First-principles data

compound; symmetry; system; measured; functional; remark; result
SiC; P3m1; nitrogen incorporated on the carbon sublattice (N_C) (site 4 of 5), 1 in 20; -; SevenNet-0 (machine-learned potential); -; substitution energy -1.5 eV
hexagonal LaCl₃(0001) surface; -; 6.6 Å film; -; r²SCAN; -; surface energy 0.4 J/m²
Ti₂Cr₆CN₃; C2; -; -; GGA-PBE; -; volume 10 Å³ per atom
Al₆P₂SbAs₃; Cm; -; -; r²SCAN; -; energy of mixing from Al3PAs2 and Al3PSb2 in the Cm structure 16.33 meV/atom
NbInN₂; P4/mmm; -; -; r²SCAN; doubtful: it includes the strain energy of another functional's geometry; energy of mixing from InN and NbN in the Fm-3m structure 282.4 meV/atom
CdSe; -; (10-10) film, about 15 Å thick, with S for the outermost Se; -; GGA-PBE; -; electron affinity 4.6 eV
orthorhombic CrVO₄; -; -; volume 11.38 Å³/atom (diffraction); GGA-PBE; -; volume 12 Å³ per atom
PbCdSSe; R3m; (11-20) surface, 4.1 Å film; -; optB86b-vdW; doubtful: it includes the strain energy of another functional's geometry; surface energy 0.4 J/m²
Heusler LuCu2In; Fm-3m; (110) surface, 9.1 Å film; -; PBE+D3(BJ); -; work function 3.8 eV
Ta2SSe3; P3m1; -; -; PBE+D3(BJ); doubtful; density of states within about 0.4 eV of the Fermi level 0.637 states/eV per atom
ε-In₂S₃; -; -; volume 21.83 Å³/atom (diffraction); GGA-PBEsol; -; volume 22 Å³ per atom
AgAl₃(112̄0) surface; P6̄m2; 13.0 Å film; -; r²SCAN; doubtful; density of states within about 0.2 eV of the Fermi level 0.455 states/eV per atom
Ba₂ZrNbO₆; Fm3̄m; neutral zirconium-on-barium antisite (Zr_Ba), 30-atom cell; -; GGA-PBE; -; density of states within about 0.4 eV of the Fermi level 0.293 states/eV per atom
In₂GaTe₂Se; P3m1; aluminum incorporated on the gallium sublattice (Al_Ga), 1 in 4; -; GGA-PBEsol; -; "lattice constant a 4.213 Å; lattice constant c 10.25 Å; mean distance from the doped site to its 6 nearest neighbours 2.741 Å; change in volume per atom 0.340 %"
SnS₂; Fd3̄m; -; -; LDA; -; volume 22 Å³ per atom
Co₂B(101) surface; I4/mcm; 6.4 Å film; -; SevenNet-l3i5 (machine-learned potential); -; surface energy 2.6 J/m²